Compound; Space group; Case; Method; Remark; net magnetic moment μ [Bohr magnetons per atom]; measured
Ti3VO6; R3; [11-20] axis strained uniaxially by +0.75%; PBEsol; -; 0.10; -
MgMn2Te3; P-3m1; -; PBE; -; 0.00; -
AgCrSSe; R3m; +1.5% uniaxial strain along [0001]; LDA+U; -; 0.75; -
FeCo4Ni3; P3m1; +5.4% shear strain between [11-20] and [1-100]; PBEsol; -; 1.37; -
FePt2Ni; P3m1; -; r2SCAN; -; 1.05; -
Cd3Cu5O8; Imm2; on the lattice of Cd3Sn5O8; LDA; -; 0.00; -
NiFe; P-6m2; under +4.5% shear between [1-100] and [0001]; TPSS; -; 1.57; unstrained Fe0.5Ni0.5 (alloy, Fm-3m): saturation moment per atom 1.65 μB (magnetisation)
MnZn; Pm-3m; -; PW91; not the ground state; 1.41; -
CrMnBi2; P-3m1; -; PBE; -; 1.74; -
MoFeSn; P6_3/mmc; -; PBE; -; 0.00; -
triphylite (LiFePO4); -; under biaxial strain of -3% in the (001) plane; r2SCAN; not the ground state; 0.57; unstrained LiFePO4 (orthorhombic olivine, Pnma): saturation moment per atom 0.6286 μB (single crystal, in a saturating field, 5 K, pulsed-field magnetization)
MoVTe2Se2; P3m1; under biaxial strain of +1.5% in the (0001) plane; LDA; -; 0.11; -